crystal; space group; case; functional; remark; result; experiment
ZrTaV4; I-4m2, #119; -; r²SCAN; doubtful: the average over energy may be far from the value at the Fermi level itself, and can even change the other way; density of states within about 0.4 eV of the Fermi energy 1.566 states/eV per atom; -
Nb10FeCo; I4/mmm, #139; -; r²SCAN; -; "a 4.596 Å; lattice parameter c 19.20 Å; ρ 8.547 g/cm^3; avg. NN distance r_NN 2.781 Å"; -
ZrMnCoSn; F-43m, #216; -; DFT-LDA; -; "density of states within about 0.2 eV of the Fermi energy 0.308 states/eV per atom; average electron speed at the Fermi level 1.581 10⁵ m/s"; -
Sc2Rh4ZnIn; R-3m, #166; -; r²SCAN; -; ΔE_f -0.88 eV atom⁻¹; -
Ta4NbV3Fe4; P2/m, #10; -; HSE; -; density of states within about 0.4 eV of the Fermi energy 0.584 states/eV per atom; -
Sb2SSe2; P-3m1, #164; -; TM; doubtful: the gap is so narrow that the bands may be crossed or inverted; calculated minimum direct band gap 0.081 eV; Sb2SSe2 (alloy, Pnma): band gap 1.25 eV (nanostructure, optical absorption)
C4H20B4Cl2N2O6; P-1, #2; 3 GPa; HSE06+D3; -; "a 4.721 Å; unit cell dimension b 8.511 Å; lattice parameter c 8.731 Å; ρ 1.664 g/cm^3; avg. NN distance r_NN 1.148 Å; shortest center-to-vertex distance in the Cl coordination polyhedron 2.022 Å"; -
In6GaN7; R3, #146; uniaxial strain ∥ [1-100]: +1.2%; PET-OMat-S (machine-learned potential); -; "ΔE vs. the undeformed cell 1.093 meV per atom; uniaxial tensile stress (negative in compression) 1.924 GPa"; -
WNi3; P4/mmm, #123; -; GGA-PBEsol; -; ΔE_f 0.04 eV atom⁻¹; -
Ir5CuAl4; P4/mmm, #123; -; PET-OMat-S (machine-learned potential); -; ΔE_f -0.74 eV atom⁻¹; -
HfV2SnS8; P2/m; -; HISS; -; net magnetic moment μ 0.17 μ_B/atom; -
LiBGeO4; I-4, #82; under biaxial strain of -0.5% in the (110) plane; GGA-PBEsol; -; "lowest optical-branch frequency at the BZ center (negative for an imaginary mode) 230.2 cm-1; mean electronic dielectric constant ε_∞ 3.057; directionally averaged long-wavelength refractive index 1.748"; unstrained LiBGeO4 (I-4): refractive index 1.6914 (at 589 nm, greatest principal value)